According to DFT-HSE06, tetragonal silica (SiO$_2$) (I$\bar{4}$2d) has a calculated minimum direct energy gap of 7.71 eV. Measurements on SiO2 (P42/mnm) find an optical gap of 8.75 eV (single crystal, 290 K, optical absorption threshold).
At the DFT-r2SCAN level, hexagonal LiKO (P6$_3$/mmc) shows a density of 2.51 g/cm³, an E$_{compound}$ − E$_{competing}$ phases of 84 meV atom⁻¹ and a crystal binding energy relative to isolated atoms of 3.25 eV atom⁻¹.
At the PBEsol, quasi-harmonic to first order level, hexagonal CaB$_2$C$_6$ (P6/mmm) shows an orientationally averaged linear TEC α at T = 300 K (GGA-PBEsol) of 4.8 ppm/°C, a DFT-PBEsol average linear TEC in the range 300–1000 K of 6.3 ppm/°C, a Grüneisen γ (PBEsol, 300 K) of 0.85 and a thermal pressure coefficient αK_T at 300 K (PBEsol) of 1.38 MPa/K.
At the DD-r2SCANH with spin-orbit coupling level, cubic CaNaSb (F$\bar{4}$3m) shows a difference between the lowest direct and fundamental band gaps (E$_{dir}$ − E$_g$) in DD-r2SCANH of 0.35 eV.
According to r2SCAN+rVV10, Gd2SnS5 (Pbam) has a ¹¹⁹Sn quadrupole splitting of 0.25 mm/s.
According to r2SCAN+rVV10, monoclinic AuI$_2$Cl (C2/m) has a density of 5.63 g/cm³ and a crystal binding energy relative to isolated atoms of 2.13 eV atom⁻¹.
According to DFT-HSE06, monoclinic lithium imide (Li$_2$NH) (P2$_1$/m) has a calculated minimum direct energy gap of 4.29 eV.
According to DFT-r2SCAN, orthorhombic Mg$_2$Li$_6$Si$_3$ (Immm) has a density of 1.60 g/cm³, a crystal binding energy relative to isolated atoms of 2.66 eV atom⁻¹ and a density of states at the Fermi level of 0.344 per eV per atom.
According to r2SCAN+rVV10, monoclinic vanadium dioxyfluoride (VO$_2$F) (P2$_1$/m) has a heat of formation of -2.66 eV atom⁻¹.
According to DFT-r2SCAN, rhombohedral Pb$_2$Pd$_3$Se$_2$ (R$\bar{3}$m) has a root mean square Fermi velocity of 2.92 10⁵ m/s and a middle plasma frequency divided by the lowest of 1.0.
According to optB86b-vdW, cubic AgTe$_3$ (Im$\bar{3}$m) has a heat of formation of 0.00 eV atom⁻¹.
At the r2SCAN+D4 level, orthorhombic bromine trifluoride (BrF$_3$) (P2$_1$2$_1$2$_1$) shows a heat of formation of -0.94 eV atom⁻¹.